First-principles data

formula	symmetry	system	expt.	method	remark	result
orthorhombic rubidium cobalt nickel oxide Rb3CoNiO4	No. 63	-	-	PBE+U	-	largest local magnetic moment (spin contribution) 1.790 Bohr magnetons
FeCoPd2	Fm-3m	on the lattice of FeCoMn2	-	r2SCAN	-	total magnetic moment per atom 1.4 μB/atom
NaTaOH3	P-1	-	-	PBE	-	average volume per atom 12 Å³ per atom
tetragonal Li3KH8N4	No. 82	-	-	HSE06@PBE	-	calculated smallest direct gap 3.789 eV
SnCO4	P321	-	-	PBEsol	-	electron band mass 0.28 m₀
Ga3SbN4	P-43m	-	-	PET-OMat-S (machine-learned potential)	-	lowest zone-center optical phonon frequency (negative if imaginary) 101.0 1/cm
orthorhombic cesium gold selenide CsAuSe	No. 63	+2.25% (001) biaxial strain	-	GW (G0W0@PBE)	-	calculated energy band gap 2.7 eV
orthorhombic Ni3Ba2As2P2	No. 72	-	-	PBE	-	total magnetic moment per atom 0.0 μB/atom
orthorhombic ruthenium vanadium oxide RuVO4	No. 65	lattice fixed to that of RuNbO4	-	LAK	-	density of states within about 0.2 eV of the Fermi energy 0.172 states/eV per atom; spin polarization near the Fermi level -50.72 %; largest local magnetic moment (spin contribution) 1.513 Bohr magnetons
GaP	R-3m	-	GaP (F-43m): electronic permittivity = 9.11 (300 K), refractive index = 3.31 (visible)	r2SCAN	-	lowest zone-center optical phonon frequency (negative if imaginary) 77.00 1/cm; mean electronic dielectric constant ε_∞ 10.97; directionally averaged long-wavelength refractive index 3.313
Sn4S5Te3	Cm	-	-	PBE+D3(BJ)	-	density of states within about 0.4 eV of the Fermi energy 0.206 states/eV per atom
rhombohedral Sb	No. 166	+1.2% (0001) biaxial strain	-	r2SCAN	-	strain energy E_s 2.858 meV per atom; mean in-plane stress σ_∥ (positive = tensile) 1.174 GPa
monoclinic CuAsBr4	No. 12	-	-	PBE+D3	-	calculated energy band gap 0.0 eV
orthorhombic Re2LaSiC	No. 63	-	-	SevenNet-l3i5 (machine-learned potential)	-	lowest zone-center optical phonon frequency (negative if imaginary) 78.30 1/cm
α-alane (AlH3)	-	at 3 gigapascals	-	PBE	-	ΔV/V_0 -8.447 %
PbZnTe2	P3m1	-	-	rVV10	-	average volume per atom 37 Å³ per atom
HfTlAlBi2	P-4m2	-2.4% biaxial strain in the (100) plane	-	LDA	-	calculated energy band gap 0.0 eV
hexagonal tungsten molybdenum sulfide WMoS4	No. 187	+2.4% (0001) biaxial strain, out-of-plane dimension fixed	-	GFN1-xTB (tight binding)	doubtful: it relaxed to a cell whose proportions differ from the given one's by over 8%	orientationally averaged effective hole mass (harmonic average) 0.690 m₀; strain energy E_s 12.96 meV per atom; mean in-plane stress σ_∥ (positive = tensile) 4.778 GPa
trigonal Zn2MgS2Se	No. 156	+1.5% (0001) biaxial strain	-	vdW-DF-C09	-	average volume per atom 22 Å³ per atom
trigonal W2HfCN2	No. 156	-	-	PBEsol	-	density of states within about 0.2 eV of the Fermi energy 0.433 states/eV per atom
rhombohedral zirconium tungsten nitride ZrWN2	No. 166	-	-	PBEsol	-	cell parameter a 3.151 angstrom; lattice constant c 15.01 angstrom; crystal density 11.69 g/cm³; mean nearest-neighbor separation 2.193 angstrom
Ta2NbSi6	C222	-1% biaxial strain in the (001) plane	-	PBE	-	N(E_F) 0.366 states/eV per atom; strain energy E_s 3.937 meV per atom; mean in-plane stress σ_∥ (positive = tensile) -4.283 GPa
monoclinic lithium indium cobalt oxide LiInCo2O4	No. 12	-	-	RPBE	-	total magnetic moment per atom 0.8 μB/atom
tetragonal tantalum vanadium oxide TaVO5	No. 107	lattice fixed to that of TaNbO5	-	PBE	-	mean nearest-neighbor separation 1.879 angstrom; average of the 5 shortest interatomic distances from the V site 1.871 angstrom
cubic aluminum gallium arsenide AlGaAs2	No. 216	-	-	PW91	doubtful: it includes the strain energy of another functional's geometry	ΔH_f -0.4 eV/atom
orthorhombic Ni2GeO4F2	No. 62	-	-	PBEsol	-	ΔH_f -1.3 eV/atom
tetragonal Ti-Co-Cu compound Ti2CoCu	No. 99	-	-	PBE	-	average volume per atom 14 Å³ per atom
tetragonal strontium hafnium zirconium oxide Sr2HfZrO6	No. 127	-	-	PBEsol	-	calculated energy band gap 3.8 eV
rutile MnF2	No. 136	-	volume = 13.11 Å³/atom (diffraction)	PBEsol	-	average volume per atom 13 Å³ per atom
tetragonal Tb-Co-Al compound Tb2CoAl10	No. 139	-	-	PBE	-	average volume per atom 19 Å³ per atom
monoclinic Al3GaP2As2	No. 6	+1% (001) biaxial strain	-	GFN1-xTB (tight binding)	-	strain energy E_s 1.772 meV per atom; mean in-plane stress σ_∥ (positive = tensile) 1.289 GPa
tetragonal lithium cadmium oxide Li6CdO4	No. 137	lattice fixed to that of Li6ZnO4	-	SCAN	-	orientationally averaged effective hole mass (harmonic average) 1.931 m₀